In2Si2O7 (C2/m), -2.4% uniaxial strain along [010], other dimensions held / PBEsol / calculated min. direct gap 3.100 eV
Mg4S2SeTe (Cm) / HSE12s+SOC / calculated min. direct gap 1.738 eV
PbIrNb (F$\bar{4}$3m) / HSE06 / calculated min. direct gap 1.924 eV / hole effective mass (harmonic mean over directions) 0.659 mₑ
cadmium orthosilicate (P$\bar{3}$m1), using the Zn$_{2}$SiO$_{4}$ cell parameters / DD-r2SCANH / calculated min. direct gap 5.608 eV
ZnN$_{6}$ (C2) / HISS+SOC / calculated min. direct gap 6.008 eV / hole effective mass (harmonic mean over directions) 1.814 mₑ
Ca$_{4}$ClF$_{7}$ (Pm) / DD-PBE0 / calculated min. direct gap 9.958 eV
boron nitride (P$\bar{6}$m2), uniaxial strain ∥ [0001]: +1% / rVV10 / calculated min. direct gap 4.443 eV [experiment: BN (hexagonal (layered), P63/mmc): smallest direct gap 6.42 eV (film, 300 K, photocurrent excitation spectroscopy)]
CuRb$_{3}$I$_{2}$ (Immm) / HSE06 / calculated min. direct gap 2.722 eV
AlNaAsH (P6$_{3}$mc), uniaxial strain ∥ [11$\bar{2}$0]: +1% / HSE06 / calculated min. direct gap 3.317 eV
Pb$_{3}$GeSe$_{4}$ (R$\bar{3}$m) / LDA (remark: doubtful: the gap is so narrow that the bands may be crossed or inverted) / calculated min. direct gap 0.131 eV
Li$_{7}$O$_{2}$I$_{3}$ (I4/mmm) / PBEsol+D3(BJ) / calculated min. direct gap 4.211 eV
Ag$_{3}$Rb$_{2}$FrSb$_{2}$ (R$\bar{3}$m) / HSE06 / calculated min. direct gap 1.795 eV